Computed values

Compound & Symmetry & System & Method & Remark & Result & expt. \\
\hline
Hg3 S4 Se2 Zn3 & P3m1 & -0.75% uniaxial strain along [11-20] & PBEsol & - & atomic volume 23.2 Å3/atom & - \\
Nb3 Ru1 & Pm$\bar{3}$n & +0.5% uniaxial strain along [111] & r2SCAN & - & N(E) within ~0.2 eV of E$_{F}$ 0.668 states/eV per atom; energy difference ΔE with respect to the unstrained lattice 0.213 meV atom⁻¹; uniaxial stress σ (positive in tension) 0.801 GPa & - \\
Cd2 Pb1 Rb2 Se4 & C2/m & at 6 GPa & r2SCAN & - & longest Cd bond length in the first coordination shell 2.752 angstrom; volumetric strain -14.68 % & - \\
Fe1 Hf1 Mn1 Nb1 & F$\bar{4}$3m & - & SG4 & - & atomic volume 14.3 Å3/atom & - \\
Bi6 O12 W1 & R$\bar{3}$ & - & r2SCAN & - & atomic volume 15.4 Å3/atom & - \\
C6 F2 N4 S2 & P2$_{1}$/c & at 6 GPa & LDA & - & theoretical E$_{g}$ 0.81 eV & - \\
S1 Se1 Sn1 Zn1 & P6$_{3}$mc & +1% biaxial strain in the (0001) plane & r2SCAN+rVV10 & - & average electron effective mass 0.43 m_e & - \\
Ge2 N3 P1 & P2$_{1}$ & - & GW (G0W0@HSE06) & - & onset energy of strong light absorption (abs. coeff. 10/μm) 2.937 eV; reflectivity R(λ = 589 nm) 26.20 %; refractive index at 589 nm 3.097; imaginary part of the refractive index at 589 nm 0.000; refractive index at 193 nm 2.490; imaginary part of the refractive index at 193 nm 1.719 & - \\
S2 Sc2 Se1 & R$\bar{3}$m & - & SCAN+rVV10 & - & heat of formation -2.08 eV per atom & - \\
ordered TiSe$_{1.25}$S$_{0.75}$ & Pm & on the lattice of Hf4Se5S3 & r2SCAN+D3(BJ) & - & average nearest-neighbor distance ⟨d$_{NN}$⟩ 2.479 angstrom; average Ti-site bond length (6 nearest neighbors) 2.555 angstrom & - \\
Ag1 Co3 Pd2 Sb6 & R$\bar{3}$ & - & r2SCAN+rVV10 & - & N(E) within ~0.4 eV of E$_{F}$ 0.581 states/eV per atom & - \\
Au2 Co1 Pd1 & P4/mmm & - & PBEsol & - & N(E) within ~0.2 eV of E$_{F}$ 1.112 states/eV per atom; Fermi velocity averaged over the Fermi surface 2.757 10⁵ m/s; spin polarization near E$_{F}$ -67.84 %; Hill-averaged shear modulus G$_{H}$ 51.87 GPa; aggregate Young's modulus Y (VRH) 142.7 GPa; elastic modulus C$_{11}$ 241.3 GPa & - \\
Cl2 Cs2 F4 Hf1 & C2/m & - & PET-MAD-S 1.6 (machine-learned potential) & - & atomic volume 24.8 Å3/atom & - \\
Co4 Ru1 W1 & F$\bar{4}$3m & - & PBEsol & - & atomic volume 11.4 Å3/atom & - \\
SbO2IF8 & P21/c & at 8 GPa & LDA & - & lowest optical phonon frequency at Γ (imaginary shown as negative) 70.89 1/cm & - \\
Ti5TaRu6 & Cmmm & -2% biaxial strain in the (100) plane & r2SCAN & - & a 4.442 angstrom; lattice constant b 12.83 angstrom; c lattice constant 6.041 angstrom; calculated density 9.906 g cm⁻³; average nearest-neighbor distance ⟨d$_{NN}$⟩ 2.607 angstrom; minimum first-shell coordination distance d$_{min}$ of Ru 2.601 angstrom & - \\
Mo1 O2 & Fm$\bar{3}$m & - & r2SCAN & - & atomic volume 10.0 Å3/atom & Mo1 O2 (P21/c): volume 10.83 Å³/atom (diffraction) \\
In2BiS4 & Imma & +4.5% uniaxial strain along [010] & PBEsol & - & atomic volume 25.4 Å3/atom & - \\
Mo4 Ti3 & I4/mmm & +1.6% biaxial strain in the (001) plane, other dimensions held & PET-MAD-S 1.6 (machine-learned potential) & - & energy difference ΔE with respect to the unstrained lattice 9.202 meV atom⁻¹; ⟨σ$_{∥}$⟩ (tension positive) 5.577 GPa & - \\
Ni1 Sc1 Si2 Ti1 & C2/m & - & MS-B86bl & doubtful: it includes the strain energy of another functional's geometry & heat of formation -0.79 eV per atom & - \\
Kr & Fm$\bar{3}$m & - & G0W0+BSE & - & optical transition energy (median) 13.47 eV & - \\
YSc4AlN6 & P3m1 & - & MACE-MPA-0 (machine-learned potential) & - & Hill-averaged shear modulus G$_{H}$ 138.3 GPa; aggregate Young's modulus Y (VRH) 333.8 GPa; elastic modulus C$_{11}$ 380.2 GPa; elastic modulus C$_{12}$ 105.6 GPa; elastic modulus C$_{13}$ 79.03 GPa; elastic modulus C$_{33}$ 416.5 GPa & - \\
In1 N1 Zr2 & P6$_{3}$/mmc & +0.8% biaxial strain in the (0001) plane & HISS & - & atomic volume 17.4 Å3/atom & - \\
C8H7BrO2 & P-1 & +1% biaxial strain in the (001) plane & rVV10 & - & energy difference ΔE with respect to the unstrained lattice 0.048 meV atom⁻¹; ⟨σ$_{∥}$⟩ (tension positive) 0.143 GPa & - \\